Simulation summary

Calculations on hexagonal Sc5Ge3(0001) deposited on cubic GaAs(111)B with r2SCAN+rVV10 yield a d_min (film–substrate) of 2.50 angstrom and an interface dipole barrier of -1.66 eV.
Calculations on cubic SrZrO3(100)/c-BN(100) with r2SCAN+rVV10 with HSE06 band edges yield a valence band offset Ev(SrZrO3) − Ev(BN) of -1.40 eV and a conduction band offset Ec(SrZrO3) − Ec(BN) of -2.35 eV.
With r2SCAN with HSE06 band edges, we obtain for the interface between Ti5Si3 and Si(110), with segregated Bi (remark: this method failed its lab check) a ΦBn of 0.26 eV and a ΦBp of 0.86 eV.
With r2SCAN+rVV10, we obtain for the interface between Fe(110) and Pd2Si(11−21) a work of separation W_sep of 3.80 J/m^2, an adhesion work (no more than twice the surface energy of the metal) of 3.80 J/m^2, an equilibrium contact angle of 70 degrees and an interfacial separation of 1.80 angstrom.
With r2SCAN+rVV10, we obtain for the interface between Nb(110) and Si-terminated Ti3SiC2(0001) (remark: this method failed its lab check) a work of separation W_sep of 4.94 J/m^2, an adhesion work (no more than twice the surface energy of the metal) of 4.94 J/m^2 and an equilibrium contact angle of 7 degrees.
Calculations on orthorhombic Pb3O4(110) deposited on tetragonal TlSe(110) with r2SCAN+rVV10 yield a work of separation W_sep of 0.37 J/m^2, a d_min (film–substrate) of 2.74 angstrom and an interface dipole barrier of -0.11 eV.
Calculations on Pnma LaLuO3(001) on Fm-3m PbS(110) with r2SCAN+rVV10 yield a work of separation W_sep of 1.16 J/m^2, a d_min (film–substrate) of 2.29 angstrom and an interface dipole barrier of -0.56 eV.
Calculations on cubic AuZn(100) deposited on cubic YN(100) with r2SCAN+rVV10 (remark: this method failed a lab check: work of separation) yield a work of separation W_sep of 1.90 J/m^2.
Experiment gives MgO (Fm-3m) a band gap of 7.8 eV. With dielectric-dependent hybrid r2SCAN, we obtain for cubic MgO (magnesia) (Fm-3m) a calculated bandgap energy of 8.80 eV.
Calculations on rhombohedral NiS(10-11) deposited on trigonal SnS2(0001) with r2SCAN+rVV10 yield a d_min (film–substrate) of 2.23 angstrom and an interface dipole barrier of 0.01 eV.
Calculations on a hexagonal AuSn(0001)/orthorhombic Sb2S3(100) stack with r2SCAN+rVV10 with HSE06 band edges (remark: this method failed a lab check: a barrier's change between two metals on one substrate) yield a ΦBn of 0.56 eV and a ΦBp of 1.23 eV.
With r2SCAN+rVV10, we obtain for cubic FeRh(110) deposited on orthorhombic Sc2Te3(001) a d_min (film–substrate) of 2.62 angstrom and an interface dipole barrier of 0.40 eV.
Calculations on amorphous Ga1O1.09N0.27 on GaN with r2SCAN with hybrid band edges (remark: a learned potential made the glass) yield a valence band offset (barrier for holes) of 0.302 eV.
Calculations on trigonal GeO2(10-10) deposited on bcc Ta(110) with r2SCAN+rVV10 (remark: this method missed its lab check) yield an out-of-plane static permittivity of the film's bulk crystal of 6.02 and an electronic contribution to the film material's bulk dielectric constant along the normal of 2.99.
With r2SCAN+rVV10, we obtain for tetragonal ZrO2(100) deposited on zinc-blende ZnTe(110) a work of separation W_sep of 0.67 J/m^2, a d_min (film–substrate) of 1.88 angstrom and an interface dipole barrier of -1.99 eV.
Calculations on F as an interstitial at the interface of Er3Si5(0001) on Si(111) (1.3×10¹⁴ per cm²) with HSE06 (remark: an idealized interface; the same calculation in r2SCAN failed its lab check) yield a Schottky barrier height for electrons of 0.17 eV and a p-type Schottky barrier height of 0.98 eV.